Benchmark for Dy2Pd2Pb (P4/mbm)

### Volume
| source | value | notes |
|---|---|---|
| r2SCAN | 22.15 Å³/atom | calculated |
| PBE | 22.75 Å³/atom | calculated |
| lab | 21.96 Å³/atom | diffraction |